r2SCAN meta-GGA predicts that NaO₃ (Imm2) has a volume of 12 Å³ per atom. When NaO3 (Imm2) is measured, the volume is 13.33 Å³/atom (diffraction).